Calculated properties

As measured, HgTl (Pm-3m) has a = 3.715 Å (diffraction). RPBE gives HgTl in #221 a unit-cell edge length a of 4.021 Å. PW6B95-D3(BJ)//ωB97X-D3(BJ) predicts that the metathesis reaction RhCl(PF3)2 + AlI3 → RhI(PF3)2 + AlClI2 in the gas phase (remark: not checked against measurements) has a molar reaction enthalpy ΔrH at T = 298 K of -44.6 kJ mol⁻¹. r2SCAN gives an O atom (bonded to 2 In and 1 Ga; 2.53 Å from the defect) at an O vacancy (charge 0; the missing O was bonded to 2 In and 1 Ga; nearest metals Ga at 1.5 Å, In at 1.7 Å, In at 2.7 Å, Ga at 3.1 Å and Ga at 3.2 Å) in amorphous indium-gallium oxide (1:1 In:Ga) (remark: such values missed their lab check; a learned potential made the glass) a ¹⁷O quadrupole coupling constant (C_Q) of 5.84 MHz and a quadrupole asymmetry parameter η of 0.11. r2SCAN on r2SCAN+rVV10 geometries predicts that an N atom (bonded to 2 H and N; donating an H bond to O) of intact adsorbed N2H4 on Ru(0001)-(2×2) with 0.25 ML of O in hcp sites (adsorbed at a surface density of 0.99 × 10¹⁴ per cm²) has a ground-state QTAIM charge of N of -0.78 e, an atoms-in-molecules (AIM) charge on N with the core vacancy present and its charge counted of -0.96 e and an increase in the adsorbate's Bader electron population with the core hole (an overestimate of the charge transfer) of 0.45. rev-vdW-DF2 predicts that the loss of one O atom from adsorbed CH2C(O)CHNCH2O to the Cu(111) surface, leaving CH2NCHC(CH2)O* and O* (remark: not checked against measurements) has a ΔE_rxn (species adsorbed separately) of 0.61 eV. ωB97M-V//ωB97X-D3(BJ) gives the process AsOCl2(g) + e⁻ → AsCl2(g) + O⁺(g) + 2e⁻ (remark: not checked against measurements) a 0 K thermochemical threshold energy of 16.98 eV. LAK on r2SCAN geometries gives a Ga atom (bonded to 4 O at 1.81 to 1.95 Å) in InGaZnO4 (amorphous, quench rate = 3 K/ps) (defect-free, melt-quenched sample 3) (remark: such values missed their lab check; a learned potential made the glass) a ⁷¹Ga quadrupole coupling C_Q (eQV_zz/h) of 17.2 MHz. HSE06 on r2SCAN geometries gives a Ga atom (neighbours O at 1.85, 1.88 and 1.89 Å; nearest metal Ga at 2.87 Å; 1.87 Å from the defect) with the most spin in its sphere at an O vacancy holding one H (charge 0; as H on metal; the missing O was bonded to 3 Ga; nearest metals Ga at 1.9 Å, Ga at 1.9 Å, Ga at 2.0 Å, Ga at 3.3 Å and Ga at 3.3 Å) in In-Ga-Zn oxide (amorphous, 1:3:2 metal atomic ratio) (remark: not checked against measurements; a learned potential made the glass; it may ionize in a larger cell; this method's Ga and In couplings were 30 to 70% too small in two measured radicals; the isotropic part lacks core polarization; this form is never the stable one in HSE06) an isotropic component of the ⁶⁹Ga hyperfine coupling tensor of 3691 MHz, a ⁶⁹Ga principal HFCC (smallest in magnitude) of 3611 MHz, a gallium-69 principal hyperfine parameter A of intermediate magnitude of 3612 MHz and a principal ⁶⁹Ga HFCC (largest in magnitude) of 3850 MHz.